Computed values

Q: What does HSE06 with 14% exact exchange give for FeSbO4 (I41md) (share: 14)?
A: The Eg (HSE06, α = 14%) is 1.72 eV.

Task: estimate the DFT (r2SCAN) result for Ni2PdF6 (P42/mnm).
Answer: largest atomic magnetic moment 1.69 μB, μ0M 0.00 T and energetic preference for ferromagnetism over the lowest-lying alternative ordering -46 meV per magnetic atom

Task: estimate the r²SCAN+U+rVV10 result for Li2VCl4 (Imma).
Answer: density 2.49 g/cm3 and energy relative to the most stable decomposition products 6 meV atom⁻¹

Q: What does r²SCANh give for KAlS2 (I-42d)?
A: The theoretical bandgap is 5.02 eV.

Q: What does DFT-PBE give for Cs2MnVBr6 (Fm-3m)?
A: The cell volume per atom is 31.4 Å^3/atom.

Q: What does r²SCAN+rVV10 give for SrI2 (R-3m)?
A: The cell volume per atom is 45.4 Å^3/atom.
As measured, SrI2 (Pbca) has a volume of 41.45 Å³/atom (diffraction).

Q: What does r²SCAN+U+rVV10 give for TlMnZrF7 (Cmcm)?
A: The theoretical bandgap is 4.31 eV.

Q: What does hybrid DFT (HSE06) give for Ca2ScAsO6 (R-3)?
A: The E_f is -2.71 eV/atom.